Computed values

| Crystal | Symmetry | System | Theory | Remark | Result | measured |
|---|---|---|---|---|---|---|
| GaInS3 | P6_1, #169 | - | MS-PBEl | - | calculated largest Eg near the Fermi energy 2.633 eV; calculated HOMO-LUMO gap 2.633 eV | band gap 2.73 eV (imaging spectroscopic ellipsometry) |
| Ag2CoF7Sc | Imma, #74 | - | DFT (r2SCAN) | not the ground state; doubtful: the run may have ended in a false, metastable or unconverged electronic or spin state | lattice constant a 7.410 Å; b lattice parameter 10.62 Å; c-axis lattice parameter 7.799 Å | a = 7.497, b = 10.64, c = 7.789 Å (powder, on the paper's own axes) |
| SiC | P3m1 | Re substituting for Si (site 1 of 5), 1 in 20 | SCAN+rVV10 | doubtful: it includes the strain energy of another functional's geometry | energy of substitution 5.26 eV | - |
| InNbTi2 | P4/mmm, #123 | - | MACE-MPA-0 (machine-learned potential) | - | c44 70.00 GPa; Poisson's ratio (Voigt–Reuss–Hill average) 0.324; vL (polycrystal) 5.146 km/s; S-wave velocity of the polycrystalline material 2.629 km/s; ΘD (elastic) 331.6 K | - |
| Ge2La2NSc2 | I4/mmm, #139 | (100) facet, thickness t = 10.9 Å | r2SCAN+SOC | - | work function 3.08 eV | - |
| Hf2Au3 | P4/nmm | (110) surface, 9.9 Å film | MACE-MPA-0 (machine-learned potential) | - | surface formation energy 1.12 J/m² | - |
| Au4Mg2Sn | C2/m, #12 | neutral magnesium on the tin site (Mg_Sn), supercell size: 42 atoms | hybrid DFT (HSE06) | - | mean density of states in a window of roughly ±0.4 eV centred on EF 0.260 states/eV per atom | - |
| Cu2SSe3SiZn | Cm, #8 | (010) facet, thickness t = 11.5 Å | DFT (r2SCAN) | - | surface formation energy 0.56 J/m² | - |
| BaNiP2V | I-4m2, #119 | (100) facet, thickness t = 5.8 Å | PBEsol+DMFT | - | highest long-lived on-site d-electron moment in the paramagnetic (PM) phase 2.028 Bohr magnetons; largest equal-time local magnetic moment of any d shell 2.583 Bohr magnetons | - |
| CrRu2 | C2/m, #12 | (001) facet, thickness t = 12.0 Å | DFT-PBEsol | - | surface formation energy 3.43 J/m² | - |
| wurtz-stannite Ag2CdGeS4 | - | bismuth on the cadmium site (Bi_Cd), 1-in-4 replacement | DFT (LDA) | - | total spin moment per cell 0.960 Bohr magnetons; maximum local spin moment 0.470 Bohr magnetons | - |
| sodalite-type C4A3 | - | sodium on the aluminum site (Na_Al), 1-in-12 replacement | BEEF-vdW | - | total spin moment per cell 2 Bohr magnetons; maximum local spin moment 0.302 Bohr magnetons | - |
| RbNa2Bi | Pmmn | (100) surface, 10.9 Å film | hybrid DFT (HSE06) | - | CBM depth below vacuum 2.87 eV | - |
| Zr3O | R-3c | - | SevenNet-0 (machine-learned potential) | - | ΔEf -1.37 eV atom⁻¹ | - |
| MgCu2SiS4 | I-42m | (100) surface, 13.4 Å film | hybrid DFT (HSE06) | - | surface formation energy 0.97 J/m² | - |
| AsScSr | P4/nmm, #129 | (101) facet, thickness t = 11.6 Å | DFT-PBEsol | - | surface formation energy 0.79 J/m² | - |
| CrN4V2Zr | Pmmm, #47 | - | DFT (r2SCAN) | - | B0 232 GPa | - |
| CuRhSiS4 | Imma | neutral Si interstitial, 56-atom cell, from the pure elements | SevenNet-0 (machine-learned potential) | - | defect formation enthalpy ΔHf 0.55 eV | - |
| ordered Ga0.75Al0.25P | I-42m, #121 | indium on the gallium site (In_Ga) (site 2 of 2), 1-in-15 replacement | DFT-PBEsol | - | energy of substitution 0.51 eV | - |
| Ag7Cu3 | P4/mmm, #123 | - | SOGGA | doubtful: it includes the strain energy of another functional's geometry | ΔEf 0.04 eV atom⁻¹ | - |
| OSbSe | - | sulfur on the antimony site (S_Sb) in a sheet, 1-in-10 replacement | DFT-PBEsol | - | lattice constant a 3.716 Å; b lattice parameter 14.63 Å; distance between the outermost atomic planes 2.278 Å; mean distance between the dopant and its 3 nearest neighbours 2.218 Å; ΔA_atom/A_atom 1.350 % | - |
| BaCoF6 | R-3m, #166 | (11-20) facet, thickness t = 10.9 Å | hybrid DFT (HSE06) | doubtful: the cell isn't fully relaxed | CBM depth below vacuum 7.10 eV | - |
| Cs2I3K | P-3m1, #164 | (11-20) facet, thickness t = 5.2 Å | HSE12s | - | calculated smallest direct gap 4.646 eV | - |
| ordered Ba2Si0.5Ge0.5 | R-3m, #166 | (11-20) facet, thickness t = 13.9 Å | HISS+SOC | - | calculated bandgap energy 0.15 eV | - |